First-principles data

## HgTe (space group P42/mnm)
PBEsol0 results
V/N: 35.6 Å³/atom
measured: HgTe (F-43m): volume 34.01 Å³/atom (diffraction)

## Sc2HfO2 (space group Immm)
MACE-MPA-0 (machine-learned potential) results
V/N: 13.8 Å³/atom

## K2BeO2 (space group I4/mmm)
r2SCAN results
V/N: 18.1 Å³/atom

## kesterite Cu2ZnSnS4, uniaxial strain ∥ [001]: -3%
vdW-DF2 results
V/N: 22.1 Å³/atom
measured: unstrained Cu2ZnSnS4 (I-4): volume 20.02 Å³/atom (293 K, diffraction)

## ReWS3Se (space group P3m1)
HSE06+D3(BJ) results
V/N: 17.0 Å³/atom

## HfTiNS (space group R3m)
r2SCAN+rVV10 results
V/N: 13.2 Å³/atom

## PoAlGaS4 (space group I-4)
PBEsol results
V/N: 23.3 Å³/atom

## Cu3SnTe4 (space group I-42m)
PBEsol results
V/N: 26.9 Å³/atom